- orthorhombic MoRh₂Pt [Cmmm, No. 65]: r2SCAN average volume per atom 14.4 A^3/atom
- ZnPt5P [P4/mmm]: PET-OMat-S (machine-learned potential) average volume per atom 15.3 A^3/atom
- Ca2HfZrSbP3 [Pm]: SCAN+rVV10 average volume per atom 22.4 A^3/atom
- monoclinic Cd₃FeCu₂O₆ [C2/m, No. 12]: PET-OMat-S (machine-learned potential) average volume per atom 12.2 A^3/atom
- rhombohedral YCuSTe [R3̄m, No. 166]: r2SCAN+D3(BJ) average volume per atom 23.2 A^3/atom
- monoclinic InGaAl₄N₂As₄ [Cm, No. 8]: PBEsol (remark: doubtful: it relaxed to a cell whose proportions differ from the given one's by over 8%) average volume per atom 19.3 A^3/atom
- monoclinic Rb₂CdZn₂O₄ [C2/m, No. 12]: r2SCAN average volume per atom 16.1 A^3/atom
- tetragonal Ru₂Pt [I4/mmm, No. 139]: r2SCAN+SOC average volume per atom 14.1 A^3/atom
- orthorhombic Mg₃Te₂Se [Immm, No. 71]: r2SCAN+SOC average volume per atom 24.4 A^3/atom
- Ti2NiPt [P4mm]: LDA average volume per atom 14.0 A^3/atom
- rhombohedral In₄Se₃S [R3m, No. 160], at 0.5 GPa: r2SCAN+D3(BJ) average volume per atom 28.2 A^3/atom
- stibnite (Sb2S3) [Pnma]: optB88-vdW average volume per atom 25.6 A^3/atom; vs experiment: volume 24.30 Å³/atom (diffraction)
- orthorhombic In₃GaSbAs₃ [Amm2, No. 38]: LDA average volume per atom 27.4 A^3/atom
- RbHgInF6 [P312]: r2SCAN average volume per atom 19.7 A^3/atom
- tetragonal Ni₂AuCd [P4/mmm, No. 123]: r2SCAN average volume per atom 14.2 A^3/atom
- rhombohedral Ta₂W₂O₁₁ [R3̄m, No. 166]: r2SCAN+D3(BJ) average volume per atom 15.4 A^3/atom